Cs2KSbF6 (Fm-3m) by TASK => theoretical minimum direct band gap 5.892 eV
SrSn3Ti4O12 (Amm2), -1% uniaxial strain along [010] by AM05 => theoretical minimum direct band gap 1.270 eV
Cu2ZnSiS4 (Pmn21), +4.5% uniaxial strain along [010], other dimensions held by GLLB-SC => theoretical minimum direct band gap 2.833 eV; vs expt.: unstrained Cu2ZnSiS4 (wurtz-stannite, Pmn21): smallest direct gap 3.32 eV (300 K)
CdCN2 (R-3m) by HSE12 => theoretical minimum direct band gap 4.059 eV
In2S2Se (R-3m) by HSE06+D3 => theoretical minimum direct band gap 1.479 eV, G_Hill 20.33 GPa, VRH Young's modulus 51.09 GPa, C11 116.8 GPa, C12 41.05 GPa, C13 11.61 GPa
SnSi5N8 (F-43m) by rev-vdW-DF2 => theoretical minimum direct band gap 3.445 eV
Ga4Al2As3P3 (P3m1) by B3LYP => theoretical minimum direct band gap 2.372 eV
K6H4ClF (C2/m) by HSE06 => theoretical minimum direct band gap 4.723 eV
h-BN (P63/mmc), -2.4% uniaxial strain along [1-100] by r²SCAN+rVV10 => theoretical minimum direct band gap 4.183 eV; vs expt.: BN (hexagonal (h-BN), P63/mmc): smallest direct gap 6.4 eV (film, 300 K, photocurrent spectroscopy)
chalcopyrite AgAlSe2 (I-42d) by HSEsol => theoretical minimum direct band gap 2.131 eV, hole eff. mass (directional harmonic avg.) 0.447 m_0; vs expt.: band gap 2.55 eV (chalcopyrite)
AgGaO2 (Pna21), -1% biaxial strain in the (100) plane by HSE06 => theoretical minimum direct band gap 1.915 eV, median optical excitation energy 8.950 eV; vs expt.: unstrained AgGaO2 (β, Pna21): band gap 2.1 eV
Na2HfCl4Br2 (C2/m) by PBEsol => theoretical minimum direct band gap 3.816 eV